Simulation summary

Compound; Symmetry; Case; Method; Remark; Result; expt.
monoclinic lanthanum niobate; -; -2.4% biaxial strain in the (001) plane; HLE17; -; computed energy gap 3.16 eV; unstrained LaNbO4 (monoclinic fergusonite, C2/c): band gap 4.35 eV (powder, UV-vis diffuse reflectance)
ClCsCuI; Cmcm; -; GGA-PBEsol; -; conduction-band effective mass 0.28 m₀; -
InAlTe3; P21/m; -; SOGGA; -; cell volume per atom 33.4 Å³/atom; -
Ta-Zn-Al compound TaZnAl; P4/nmm; on the lattice of TaAuAl; r²SCAN; -; bulk resistivity × MFP, c direction 24.92 10⁻¹⁶ Ω m²; -
scandium aluminum nitride ScAl₅N₆; P3m1; +3% biaxial strain in the (0001) plane, other dimensions held; r²SCAN; -; "average nearest-neighbor distance 1.930 Å; d_min(Al–first shell) 1.903 Å; first-shell Al bond distance (max.) 1.963 Å"; -
strontium iridium silicide SrIr₂Si₂; I4/mmm; -; r²SCAN; -; "near-Fermi-level density of states (DOS, window half-width ≈ 0.2 eV) 0.242 states/eV per atom; directionally averaged bare plasma frequency 4.225 eV; basal-plane Drude plasma energy ħω_p 3.756 eV; bare c-axis plasma frequency ωp,c 5.033 eV; direction-averaged ρλ 20.30 10⁻¹⁶ Ω m²; basal-plane ρλ 23.72 10⁻¹⁶ Ω m²"; -
half-Heusler lithium zinc arsenide; F4̄3m; -2% uniaxial strain along [110]; r²SCAN; -; cell volume per atom 17.0 Å³/atom; -
spinel ZnGa2O4; Fd-3m; +3% uniaxial strain along [110], other dimensions held; SevenNet-0+D3(BJ) (machine-learned potential); without LO-TO splitting; highest optical phonon frequency at Γ 645 cm^-1; unstrained ZnGa2O4 (Fd-3m): highest zone-centre phonon 714 cm⁻¹ (Raman)
ordered AlP₀.₆Sb₀.₄; R3m; -; r²SCAN; -; "unit-cell edge length a 4.064 Å; c lattice constant 50.05 Å; mass density 3.280 g/cm^3; average nearest-neighbor distance 2.443 Å"; -
strontium selenide Sr₂Se₃; I4₁md; at 2 GPa; HSE; -; relative change in volume ΔV/V0 -4.880 %; -
ordered Ta₁.₅Nb₂.₅Au; Amm2; -; GGA-PBEsol; -; cell volume per atom 17.4 Å³/atom; -
potassium scandium bismuth oxide KSc₂BiO₆; R3; at 8 GPa; r2SCAN+D3(BJ); -; static relative permittivity 12.4; -
Ca4NAsTe; Cmcm; -; GGA-PBEsol; -; "polycrystalline transverse sound velocity 3.097 km/s; ΘD (elastic) 354.3 K"; -
La-Nb-Ru compound LaNb₂Ru₃; P4/mmm; +1.6% biaxial strain in the (100) plane; r2SCAN+SOC; -; "near-Fermi-level density of states (DOS, window half-width ≈ 0.2 eV) 0.625 states/eV per atom; strain energy Es 9.551 meV/atom; avg. in-plane stress (+ = tension) 5.172 GPa"; -
1T-SiTe2; P-3m1; -1.2% biaxial strain in the (0001) plane; r2SCAN+rVV10; doubtful; "near-Fermi-level density of states (DOS, window half-width ≈ 0.2 eV) 0.393 states/eV per atom; mean carrier speed at the Fermi energy 5.664 10⁵ m/s"; -
lanthanum indium sulfide LaInS₂; Amm2; -; PET-OMAD-S (machine-learned potential); -; cell volume per atom 23.1 Å³/atom; -
LiAgIn2S4; I-4; -; GGA-PBEsol; -; conduction-band effective mass 0.18 m₀; -
CaZn2; Fd-3m; -; LDA; -; near-Fermi-level density of states (DOS, window half-width ≈ 0.2 eV) 0.527 states/eV per atom; -
Rb2HfCl4Br2; I4/m; -; rSCAN; -; computed direct gap Eg,dir 4.221 eV; -
Sr-Pt-Pd compound Sr₂PtPd₃; R3̄m; +1.6% biaxial strain in the (10-10) plane; r²SCAN; -; cell volume per atom 20.5 Å³/atom; -
cesium iridium telluride CsIrTe₂; P6₃/mmc; -; HSE; -; computed direct gap Eg,dir 1.626 eV; -
Sc-Pt-Ni-Zn compound ScPtNiZn; I4̄m2; -; GGA-PBEsol; without LO-TO splitting; highest optical phonon frequency at Γ 284 cm^-1; -
Mg4VSbAs6; Cm; -; GGA-PBEsol; -; cell volume per atom 26.0 Å³/atom; -
cesium tantalum nitride CsTaN₂; I4̄2d; -; PET-MAD-S 1.6+D3(BJ) (machine-learned potential); -; ΔEf -1.19 eV per atom; -